Simulation summary

Formula	Space group	Method	Remark	Result	experiment
InBPAs	Pmm2, #25	r2SCAN+D4	-	atomic volume 19 A^3/atom	-
RbGaGeCl6	P312, #149	SCAN+rVV10	-	E_f -1.4 eV/atom	-
ScVO2Br2	Pmm2, #25	TASK	-	net magnetization 0.3 Bohr magnetons per atom	-
Ga3In2P4Sb	Imm2, #44	hybrid DFT (HSE06)	-	E_f -0.3 eV/atom	-
W3TiV2C6	P3m1, #156	vdW-DF-C09	-	density of electronic states g(E) within roughly 0.4 eV on either side of the Fermi level 0.486 states/eV per atom	-
Au3NbSe3Te	R3m, #160	DFT (PBEsol)	doubtful	static dielectric constant 10	-
Pd2AuCu3	P4/mmm, #123	hybrid DFT (HSE06)	without LO-TO splitting	ω_max(Γ) 208 cm⁻¹	-
YNi4Sn	Cmmm, #65	DFT (r2SCAN)	-	mass density 8.166 g/cm^3; mean nearest-neighbour (NN) spacing 2.524 Å; lattice parameter a 5.010 Å; unit-cell parameter b 8.813 Å; unit cell dimension c 4.075 Å; average of the 8 shortest interatomic distances from the Sn site 2.572 Å	-
Ga5NAs4	I-4m2, #119	PET-MAD-S 1.6 (machine-learned potential)	-	elastic modulus C44 62.64 GPa; ν (Hill average) 0.239; Vickers hardness (empirical model) 7.479 GPa; polycrystalline longitudinal sound velocity 5.136 km s⁻¹; aggregate shear-wave velocity VS 3.006 km s⁻¹; Debye temperature ΘD from the average sound velocity 365.2 K	-
ordered AlP0.8As0.2	I-4m2, #119	DFT (PBEsol)	-	aggregate shear-wave velocity VS 4.093 km s⁻¹; Debye temperature ΘD from the average sound velocity 492.5 K	-
magnesium ditantalate (MgTa2O6)	C2/m, #12	hybrid DFT (HSE06)	doubtful: the cells may differ in a second way, such as a distortion that only some of them made, so their differences needn't come from the stated change	atomic volume 12 A^3/atom	MgTa2O6 (P42/mnm): volume 11.38 Å³/atom (diffraction)
RbCaSb	P4/nmm, #129	PBEsol+D3	-	E_f -0.9 eV/atom	-